| crystal | symmetry | theory | MLIP-relaxed volume (no DFT relaxation) [Å^3/atom] | energy of formation ΔEf from a machine-learned interatomic potential at the geometry optimized with that potential rather than DFT [eV/atom] | ML-potential decomposition energy (negative if stable, structure relaxed by the potential and not by DFT) [meV per atom] | lab value |
|---|---|---|---|---|---|---|
| orthorhombic ScOCl (scandium oxide chloride) | Pnma, no. 62 | a learned potential, on a structure that the potential relaxed and DFT didn't | 19.23 | -3.263 | 80 | ScOCl (Pmmn): formation enthalpy = -957.3 kJ/mol (298 K) |
| hexagonal Ga3Hf | P6_3/mmc, no. 194 | a learned potential, on a structure that the potential relaxed and DFT didn't | 17.16 | -0.353 | 103 | Ga3Hf (I4/mmm): volume = 17.01 Å³/atom (diffraction), formation enthalpy = -169.6 kJ/mol (298 K, direct synthesis calorimetry) |
| tetragonal TiCl2F2 | I4_1/a, no. 88 | a learned potential, on a structure that the potential relaxed and DFT didn't | 21.12 | -2.585 | 15 | - |
| trigonal Ga4ZnPbLi6F24 | P312, no. 149 | a learned potential, on a structure that the potential relaxed and DFT didn't | 10.15 | -2.876 | 25 | - |
| triclinic Zn3Sr3Ge4O14 | P1, no. 1 | a learned potential, on a structure that the potential relaxed and DFT didn't | 14.21 | -2.352 | 46 | - |
| BaYO2 | P4/nmm | a learned potential, on a structure that the potential relaxed and DFT didn't | 19.27 | -2.937 | 308 | - |
| Ta4Mo11Pt | P-43m | a learned potential, on a structure that the potential relaxed and DFT didn't | 16.00 | -0.127 | 59 | - |
| orthorhombic IrY3N | Cmcm, no. 63 | a learned potential, on a structure that the potential relaxed and DFT didn't | 20.02 | -1.082 | 121 | - |
| triclinic WMg2N3 | P-1, no. 2 | a learned potential, on a structure that the potential relaxed and DFT didn't | 9.92 | -0.778 | 168 | - |
| SrPd7 | P63/mmc | a learned potential, on a structure that the potential relaxed and DFT didn't | 16.02 | -0.167 | 102 | - |
| tetragonal VGaZn4Se8 | P-4, no. 81 | a learned potential, on a structure that the potential relaxed and DFT didn't | 23.33 | -0.681 | 150 | - |
| trigonal BiY2N | P3_121, no. 152 | a learned potential, on a structure that the potential relaxed and DFT didn't | 25.95 | -1.290 | 212 | - |
| tetragonal MnPb2O4 | P4_2/mbc, no. 135 | a learned potential, on a structure that the potential relaxed and DFT didn't | 15.03 | -1.463 | 22 | MnPb2O4 (P-421c): volume = 14.98 Å³/atom (diffraction) |
| tetragonal Bi4GaW5Ta4Cs | P4/mmm, no. 123 | a learned potential, on a structure that the potential relaxed and DFT didn't | 23.43 | 0.067 | 266 | - |
| hexagonal ReCuN2 | P6_3/mmc, no. 194 | a learned potential, on a structure that the potential relaxed and DFT didn't | 9.91 | 0.280 | 304 | - |
| monoclinic Nb7TaAl7GdO32 | Pm, no. 6 | a learned potential, on a structure that the potential relaxed and DFT didn't | 12.11 | -3.120 | 67 | - |